Calculated properties

* trigonal Ba2PdPtO6 in P-3m1, #164: DFT (r2SCAN) Vzz(Ba) 17.0 ×10²¹ V/m², asymmetry parameter η of the Ba EFG tensor 0.00, magnitude of the Ba quadrupole coupling constant 96.8 MHz, frequency of the uppermost Ba NQR line 48.4 MHz, Vzz(O) -13.5 ×10²¹ V/m², asymmetry parameter η of the O EFG tensor 0.16
* NaInSi2O6 pyroxene: DFT (r2SCAN) bulk modulus 110 GPa; vs measured: bulk modulus = 109 GPa (single crystal, single-crystal X-ray diffraction in a diamond anvil cell to 7.83 GPa)
* MgPd2Au in Fm-3m: DFT (r2SCAN) Pd 4d partial density of states at the Fermi level per eV per Pd atom 0.12, Au 5d partial density of states at the Fermi level per eV per Au atom 0.063
* triclinic Bi2MgTiO6 in P1, #1: hybrid DFT (HSE06) theoretical minimum direct energy gap 3.95 eV, theoretical band gap with SOC 3.06 eV, theoretical minimum vertical band gap in the presence of SOC 3.68 eV
* perovskite-type YRh3B in Pm-3m: DFT (r2SCAN) site-projected magnetic moment of Rh 0.19 μ_B
* monoclinic C6H15N3O9 in P21, #4: r2SCAN+rVV10 N 2p orbital occupancy per atom 3.2, occupied N 2p band center relative to the valence band maximum -7.23 eV
* tetragonal Sc2RhGa8 in P4/mmm, #123: DFT (r2SCAN) reflectance at a wavelength of 450 nm 62 %, reflectance at a wavelength of 550 nm 62 %, reflectance at a wavelength of 633 nm 63 %, reflectance at a wavelength of 650 nm 62 %
* tetragonal ScPd7P2 in I4/mmm, #139: DFT (r2SCAN) imaginary part of the interband dielectric function at 3 eV 12, imaginary part of the interband dielectric function at 5 eV 8.5
* orthorhombic Rh14IrZn in Amm2, #38: DFT (r2SCAN) first-neighbor distance r(Rh–Ir) 2.66 Å, nearest-neighbour Rh–Rh distance 2.67 Å, first-neighbor distance r(Rh–Zn) 2.67 Å
* C5H5CuIN3O in C2/c: r2SCAN+rVV10 Cu 3d orbital occupancy per atom 9.8, occupied Cu 3d band center relative to the valence band maximum -1.70 eV, C 2p orbital occupancy per atom 2.3, occupied C 2p band center relative to the valence band maximum -7.14 eV, O 2p orbital occupancy per atom 4.7, occupied O 2p band center relative to the valence band maximum -4.70 eV
* KGdF4 in Pnma: DFT (r2SCAN) spontaneous magnetization 0.95 T
* triclinic C13H9N2O3ReS in P-1, #2: r2SCAN+rVV10 shifted to the HSE06 gap 589 nm refractive index for polarization 32° off the c-axis 1.91, index of refraction at 26° to the a-axis for a wavelength of 589 nm 2.11, refractive index at 589 nm for light polarized at 24° to b 2.26